{"formula": "cesium nickel chloride (CsNiCl3)", "sg": "P63/mmc, no. 194", "case": "copper atom occupying a nickel lattice site, 25% Cu doping", "lab value": "undoped CsNiCl3 (P63/mmc): optical gap 3.51 eV (powder, diffuse reflectance)", "xc": "HSE06", "remark": "doubtful", "calculated maximum gap around the Fermi energy [eV]": 2.619}
{"formula": "HfZr3O8", "sg": "Pmm2", "case": "F substituting for O (site 6 of 6), 1 in 16", "xc": "r2SCAN", "calculated maximum gap around the Fermi energy [eV]": 4.558, "calculated energy separation between the highest filled and lowest empty states [eV]": 0.000}
{"formula": "MgCdSe2", "sg": "P63mc, no. 186", "xc": "r2SCAN", "calculated maximum gap around the Fermi energy [eV]": 1.776, "calculated energy separation between the highest filled and lowest empty states [eV]": 1.776}
{"formula": "HfNCl", "sg": "R-3m", "lab value": "band gap 3.5 eV (β, indirect, approximate)", "xc": "HSE06@PBE", "calculated maximum gap around the Fermi energy [eV]": 3.353, "calculated energy separation between the highest filled and lowest empty states [eV]": 3.353}
{"formula": "InAlPAs", "sg": "P3m1", "case": "Si substituting for As, 1 in 9", "xc": "PBE", "calculated maximum gap around the Fermi energy [eV]": 0.557, "calculated energy separation between the highest filled and lowest empty states [eV]": 0.000}
{"formula": "Pb3ZrTi2O9", "sg": "P4mm", "case": "Fe substituting for Ti (site 2 of 2), 1 in 4", "xc": "PBE", "remark": "doubtful: the moment doesn't fit the electron count, so bands are partly filled on this k-mesh", "calculated maximum gap around the Fermi energy [eV]": 0.285}
{"formula": "Sc2Ge2Te5", "sg": "P-3m1", "xc": "HSEsol", "calculated maximum gap around the Fermi energy [eV]": 1.107, "calculated energy separation between the highest filled and lowest empty states [eV]": 1.107}
{"formula": "GeSc2Te4", "sg": "I-4m2, no. 119", "case": "lead atom occupying a scandium lattice site (site 2 of 2), 1 of 10 replaced", "xc": "LDA", "calculated maximum gap around the Fermi energy [eV]": 0.338, "calculated energy separation between the highest filled and lowest empty states [eV]": 0.000}
{"formula": "InAlO3", "sg": "R32", "case": "Pb substituting for In, 1 in 8", "xc": "PBE", "calculated maximum gap around the Fermi energy [eV]": 1.089, "calculated energy separation between the highest filled and lowest empty states [eV]": 0.000}
{"formula": "InGaAl4N6", "sg": "Cm", "case": "neutral In-on-Al antisite (site 2 of 4), 36-atom cell", "xc": "HSE06@PBE", "calculated maximum gap around the Fermi energy [eV]": 3.589, "calculated energy separation between the highest filled and lowest empty states [eV]": 3.589}
{"formula": "copper indium oxide (CuInO2)", "sg": "C2/m, no. 12", "case": "at a (11-20) biaxial strain of +0.75%", "xc": "r2SCAN", "calculated maximum gap around the Fermi energy [eV]": 0.634, "calculated energy separation between the highest filled and lowest empty states [eV]": 0.634}
{"formula": "Sc2Ti2O7", "sg": "C2/m, no. 12", "case": "magnesium atom occupying a scandium lattice site, 25% Mg doping", "xc": "PBE", "calculated maximum gap around the Fermi energy [eV]": 3.525, "calculated energy separation between the highest filled and lowest empty states [eV]": 0.000}